First-principles data

Mg3ZnO4 (No. 12) (under biaxial strain of +0.8% in the (010) plane) was studied in SCAN0, where its calculated electronic band gap equals 6.25 eV.

Within GGA-PBEsol, magnesium telluride (No. 136) is found to have a volume per atom of 34.9 Å^3/atom. In experiments on MgTe (P63mc), the volume is 32.42 Å³/atom (diffraction).

Pb2SiGeC2 (No. 156) was studied in GGA-PBEsol (remark: doubtful: the cell and its end members may not have kept one structure), where its mixing enthalpy with respect to P3m1 Pb2SiGe3 and P3m1 Pb2SiC3 equals -95.75 meV/atom.

Within HSE, VInAsF6 (P3) (on the lattice of VInSbF6) (remark: doubtful: it relaxed to a cell whose proportions differ from the given one's by over 8%; without LO-TO splitting) is found to have a highest phonon wavenumber at q = 0 (without LO–TO splitting) of 590 1/cm.

Al4PNSb2 (No. 38) was studied in PET-OMat-S (machine-learned potential), where its G_VRH equals 30.18 GPa, its Hill-averaged Young's modulus equals 78.69 GPa, its isotropic Poisson ratio (VRH) equals 0.304, its longitudinal sound velocity v_l (polycrystalline) equals 5.304 km/s, its transverse elastic wave velocity in the polycrystal equals 2.817 km/s and its Debye temperature from elastic constants equals 336.3 K.

Within GGA-PBEsol, BaAuSn (No. 44) is found to have a longitudinal sound velocity v_l (polycrystalline) of 3.085 km/s, a transverse elastic wave velocity in the polycrystal of 1.716 km/s and a Debye temperature from elastic constants of 187.3 K.

Within GGA-PBEsol, Al2AsSb (No. 21) is found to have a longitudinal sound velocity v_l (polycrystalline) of 5.141 km/s, a transverse elastic wave velocity in the polycrystal of 2.886 km/s and a Debye temperature from elastic constants of 323.5 K.

V5Pd (Cmmm) (-2.25% uniaxial strain along [001]) was studied in SevenNet-l3i5 (machine-learned potential), where its strain energy E_s equals 2.617 meV/atom and its stress along the uniaxial loading direction (positive for tension) equals -2.749 GPa.